DFT results

Q: What does DFT (PBEsol) give for the (111) surface of Co (Fm-3m) (22.0 Å film)?
A: The avg. NN distance r_NN is 2.426 Å, the geometric slab thickness excluding atomic radii is 19.92 Å and the minimum interatomic distance is 2.398 Å.

Task: estimate the vdW-DF result for Ta2NiSe5 (Cmcm).
Answer: N(E) within ~0.4 eV of E_F 0.253 states/eV per atom

Task: estimate the DFT (PBEsol) result for a neutral Zn interstitial in 6H-ZnS (36-atom cell, S-rich) (remark: doubtful: it includes the strain energy of another functional's geometry).
Answer: formation enthalpy 4.20 eV

Task: estimate the PET-MAD-S 1.6 (machine-learned potential) result for CuZnS2 (No. 156) (remark: without LO-TO splitting).
Answer: ω_max(Γ) 329 cm⁻¹

Task: estimate the SevenNet-0 (machine-learned potential) result for substitutional Ge on the Ga site in ScInGaN3 (No. 156) (1 in 4).
Answer: ΔE_sub 0.35 eV

Q: What does DFT (PBE) give for substitutional S on the Se site in ordered Mg0.5Hg0.5Se (No. 115) (1 in 16)?
A: The ΔE_sub is -0.07 eV.

Q: What does DFT (PBEsol) give for NiAs-type VP?
A: The lattice constant a is 3.083 Å, the lattice constant c is 6.252 Å, the ρ is 5.285 g cm⁻³, the avg. NN distance r_NN is 2.369 Å and the minimum interatomic distance is 2.369 Å.
Experiment gives it a = 3.18, c = 6.22 Å (powder X-ray diffraction) and a density of 5 g/cm³ (X-ray).

Q: What does PBE+D3(BJ) give for a 2D form of PbSnO2 (No. 129) (1 layer) (remark: doubtful)?
A: The electron affinity χ is 1.83 eV.

Task: estimate the DFT (PBE) result for the (110) surface plane of galena (PbS) (8.3 Å film).
Answer: VBM depth below vacuum 4.44 eV
In the lab, PbS (Fm-3m) shows an ionisation energy of 5 eV (photoemission threshold).

Task: estimate the HSE06@PBE result for GaAlO3(11-20) (No. 161) (4.9 Å film).
Answer: VBM depth below vacuum 8.14 eV

Q: What does DFT-LDA give for ordered CoGe0.5Si0.5(001) (No. 4) (4.5 Å film)?
A: The work function φ is 4.86 eV.

Q: What does WC give for Pt2Rh(0001) (No. 164) (20.4 Å film) (remark: doubtful: it includes the strain energy of another functional's geometry)?
A: The surface energy is 1.86 J/m^2.